With PET-OMAD-S (machine-learned potential), we obtain for LiTaO3 in R-3c (+2.25% shear strain between [0001] and [1-100]) a strain energy of 1.811 meV atom⁻¹ and a τ of 2.551 GPa.

Calculations on Be2ZnSe2Te in I-4m2 with HSE06 yield a computed min. direct gap of 3.130 eV.

With SCAN, we obtain for BaRuO4 in I41/amd (on the lattice of CaRuO4) a maximum spin magnetic moment on a single atom of 0.903 Bohr magnetons.

Calculations on a 2D form of WSnSeS3 (on the lattice of WReSeS3) with SOGGA yield a N(E) within ~0.2 eV of EF of 0.457 states/eV per atom.

With PBEsol+U, we obtain for CmO2 in Fm-3m (-0.5% biaxial strain in the (111) plane) a net spin moment of 2.00 Bohr magnetons per atom.

Calculations on HgBe4SSe4 in R3m with PET-MAD-S 1.6 (machine-learned potential) yield a wavenumber of the lowest-lying optical phonon at the Brillouin zone centre (negative if imaginary) of 28.41 cm^-1.

Calculations on Co4Pd3Ni in Immm with EAM (force field) yield a wavenumber of the lowest-lying optical phonon at the Brillouin zone centre (negative if imaginary) of 113.1 cm^-1.

Calculations on KBa2PtO6 in P4/mmm with SevenNet-0 (machine-learned potential) yield a stiffness matrix element C44 of 24.50 GPa, a polycrystalline Poisson's ratio ν (Hill average) of 0.300, a longitudinal wave speed cL in a polycrystal of 4.357 km s⁻¹, a polycrystalline shear wave velocity of 2.329 km s⁻¹ and a θD from elastic constants of 307.4 K.

Calculations on η-AuSn4 in Ccce with MACE-MPA-0 (machine-learned potential) yield a heat of formation of -0.08 eV per atom. When AuSn4 (η, PtSn4 type, Aea2) is measured, the formation enthalpy is -39.5 kJ/mol, or -0.0819 eV/atom.

Calculations on Ba3Bi2P4 in C2/c with SevenNet-0 (machine-learned potential) (remark: doubtful: it relaxed to a cell whose proportions differ from the given one's by over 8%) yield a cell volume per atom of 32.7 Å³/atom.

Calculations on Ti3Pd2PtIn3 in P-62m (+2.4% uniaxial strain along [0001]) with r2SCAN yield a N(E) within ~0.2 eV of EF of 0.429 states/eV per atom, a maximum spin magnetic moment on a single atom of 0.547 Bohr magnetons and a longitudinal stress in uniaxial tension (+) or compression (−) of 2.121 GPa.

Calculations on BNH2 in P43212 with PET-MAD-S 1.6+D3(BJ) (machine-learned potential) (remark: without LO-TO splitting) yield a highest optical phonon frequency at Γ of 3560 cm^-1. Experimentally, it has a highest zone-centre phonon of 3442 cm⁻¹ (105 K, ATR infrared spectroscopy).

Calculations on 2H-CuGaO2 in P63/mmc (+2% uniaxial strain along [0001]) with PBEsol+D3(BJ) (remark: doubtful) yield an orientationally averaged effective hole mass (harmonic average) of 3.921 m_0.

Calculations on CaMg6Lu in P-6m2 with HSE06 (remark: doubtful: it includes the strain energy of another functional's geometry) yield a heat of formation of -0.03 eV per atom.

With HSE06, we obtain for HgF2 in P4_2/mnm an electron effective mass of 0.38 m_0.

With HSE06, we obtain for ordered Ba0.25Sr0.75O in Pm-3m an electron effective mass of 0.50 m_0.

With HSE06, we obtain for thortveitite-type Sc2Ge2O7 in C2/m (at 9 GPa) a computed bandgap energy of 6.68 eV.

With r2SCAN+SOC, we obtain for ordered In2Se0.5S0.5 in R-3m (at 1 GPa) a N(E) within ~0.4 eV of EF of 0.318 states/eV per atom.

Calculations on C4H5BrIN3 in P-1 with rVV10 (remark: doubtful) yield an electron effective mass of 4.67 m_0.

Calculations on CdP2 in Pna21 (+2% biaxial strain in the (100) plane, other dimensions held) with optB88-vdW yield an electron effective mass of 0.56 m_0.

With PBEsol, we obtain for CsCoO2 in Fd-3m (remark: doubtful) a heat of formation of -1.14 eV per atom.

With HSE06, we obtain for HfVSb in I4/mmm (+0.5% biaxial strain in the (110) plane) a computed bandgap energy of 0.00 eV.

Calculations on CaGe2O5 in P-1 (-2.25% biaxial strain in the (001) plane) with HSE06 yield a cell volume per atom of 11.1 Å³/atom. As measured, unstrained CaGe2O5 (P-1) has a volume of 11.35 Å³/atom (diffraction).

Calculations on C14H14N4O6 in P-1 (at 0.5 GPa) with r2SCAN+D3(BJ) yield a computed min. direct gap of 2.280 eV.